Calculations on As1 Cu3 S4 (space group P-43m, No. 215) with SOGGA yield a volume of 17.6 Å³/atom. Measurements on As1 Cu3 S4 (Pmn21) find a volume of 18.27 Å³/atom (diffraction).
With GGA-PBEsol, we obtain for Bi1 In1 Pd3 Sn1 (space group R3, No. 146) (remark: without LO-TO splitting) a highest zone-center phonon of 193 cm-1.
With HSE06, we obtain for CuCd2GaSe4 (space group I-4) (on the lattice of CuCd2GaS4) a calculated band gap of 1.70 eV.
With HSE06, we obtain for ordered Si0.5Ge0.5 (space group P6_3mc, No. 186) a calculated band gap of 1.10 eV. Measurements on Si0.5Ge0.5 (alloy, amorphous) find an optical gap of 1.45 eV (film, hydrogenated a-Si,Ge:H, about 50 at.% Ge, glow discharge, Tauc plot).
With SevenNet-l3i5+D3(BJ) (machine-learned potential), we obtain for Bi2 Ca1 S4 (space group R-3m, No. 166) a shear modulus (Hill average) of 23.00 GPa, a Young's modulus (Hill average) of 58.22 GPa, an elastic constant C11 of 83.59 GPa, an elastic constant C12 of 27.81 GPa, an elastic constant C13 of 27.04 GPa and an elastic constant C33 of 51.65 GPa.
Calculations on Ni2 O7 P1 V1 (space group Cm, No. 8) with OFR2 yield a largest spin moment on one atom of 1.624 μB.
With GGA-PBEsol, we obtain for cubic Hf3N4 (space group I-43d) (+1.5% uniaxial strain along [110]) an energy relative to the unstrained cell of 2.506 meV/atom and a uniaxial stress, positive in tension of 4.912 GPa.
With r²SCAN, we obtain for hcp Ag (space group P6_3/mmc, No. 194) (+4.5% shear strain between [0001] and [11-20]) a density of states within about 0.2 eV of the Fermi level of 0.267 states/eV per atom, a mean Fermi velocity of 14.10 10⁵ m/s, an energy relative to the unstrained cell of 2.416 meV/atom and a shear stress of 1.119 GPa.
Calculations on ordered Ba0.5Sr0.5Mg2 (space group F-43m, No. 216) with r²SCAN yield a lattice constant a of 9.220 Å, a density of 2.731 g/cm³ and a mean distance to the nearest neighbour of 3.446 Å.
Calculations on Br3 Cl1 V1 (space group Pmn2_1, No. 31) (at 4 GPa) with r2SCAN+D3(BJ) yield a lowest optical phonon at the zone centre (negative if imaginary) of -230.1 cm⁻¹.
Calculations on Hg3 S1 Se1 Te2 Zn1 (space group Cm, No. 8) with Stillinger-Weber (force field) yield a volume of 28.5 Å³/atom.
With GGA-PBEsol, we obtain for Ir1 P1 Zr1 (space group F-43m, No. 216) (remark: without LO-TO splitting) a highest zone-center phonon of 256 cm-1.
Calculations on Pb1 Sn2 Te4 Zn1 (space group P2/m, No. 10) with r²SCAN yield a formation energy of -0.27 eV/atom.
Calculations on Te2 Zr1 (space group R-3m, No. 166) with r2SCAN+D3(BJ)-ATM+SOC yield a volume of 32.1 Å³/atom.
Calculations on Cs1 I1 Li2 Te1 (space group I4mm, No. 107) with r²SCAN yield a formation energy of -1.44 eV/atom.
Calculations on KAuO2 (space group Cmcm) (+1.5% biaxial strain in the (001) plane, other dimensions held) with optPBE-vdW yield a calculated smallest direct gap of 1.730 eV.
Calculations on Ge1 Mn2 Se4 (space group I-42m, No. 121) with TASK (remark: doubtful) yield a hole mass (harmonic mean over directions) of 2.205 m_e.
With HSE03, we obtain for ordered W0.5Mo0.5 (space group Fd-3m, No. 227) a calculated band gap of 0.00 eV.
Calculations on Ir1 Sc2 Zn1 (space group Fm-3m, No. 225) with r²SCAN yield a density of 8.326 g/cm³, a mean distance to the nearest neighbour of 2.823 Å, a lattice constant a of 6.520 Å and a mean distance from the Zn site to its 8 nearest neighbours of 2.823 Å.
With GGA-PBEsol, we obtain for Ag2Sb2O7 (space group C2/m) a formation energy of -0.74 eV/atom.
Calculations on pyrite-type MgSe2 with GGA-PBEsol yield a volume of 22.1 Å³/atom.
With r²SCAN, we obtain for As2 Ge2 Te5 (space group P-3m1, No. 164) (-0.8% biaxial strain in the (10-10) plane) a calculated smallest direct gap of 0.354 eV.
With GGA-PBEsol, we obtain for Ge1 Sn3 V4 Zr4 (space group I4mm, No. 107) a volume of 18.4 Å³/atom.
With r²SCAN, we obtain for Cs2PdF6 (space group P-3m1) (remark: without LO-TO splitting) a highest zone-center phonon of 574 cm-1.
Calculations on Cd2 Mg1 S2 Te1 (space group P3m1, No. 156) with GGA-PBEsol (remark: without LO-TO splitting) yield a highest zone-center phonon of 298 cm-1.
Calculations on ordered Sc0.2Al0.8N (space group I-4m2, No. 119) with r²SCAN yield a lowest optical phonon at the zone centre (negative if imaginary) of 153.2 cm⁻¹, a mean lattice thermal conductivity at 300 K of 103.6 W/(m K), a lattice thermal conductivity across the c axis at 300 K of 133.2 W/(m K) and a mean lattice thermal conductivity at 300 K with a single isotope of each element of 103.7 W/(m K).
With r²SCAN, we obtain for Al1 Au2 Pt1 (space group I-4m2, No. 119) (remark: doubtful: the cell is unstable against strain in DFT) an elastic constant C11 of 127.3 GPa, an elastic constant C12 of 268.8 GPa, an elastic constant C13 of 158.3 GPa, an elastic constant C33 of 230.4 GPa and an elastic constant C44 of 31.89 GPa.
Calculations on Co2RuSi2 (space group I4/mmm) (+1% biaxial strain in the (001) plane) with PET-OMat-S (machine-learned potential) yield an energy relative to the unstrained cell of 1.694 meV/atom and a mean in-plane stress, positive in tension of 2.194 GPa.
With GGA-PBEsol, we obtain for As1 Cs1 K1 Mg2 Sb1 (space group Imm2, No. 44) a volume of 31.5 Å³/atom.
With r²SCAN, we obtain for ordered Ga0.5Al0.5P (space group Pmm2, No. 25) a static dielectric constant of 10.4.
With GGA-PBEsol, we obtain for Ba4 O3 (space group P-43m, No. 215) (remark: without LO-TO splitting) a highest zone-center phonon of 333 cm-1.
Calculations on orthorhombic perovskite MgTiO3 (space group Pnma, No. 62) with r2SCAN+rVV10 yield a formation energy of -3.22 eV/atom. Experiment gives MgTiO3 (R-3) a formation enthalpy of -1570 kJ/mol (298 K, Kubaschewski's thermochemical tables).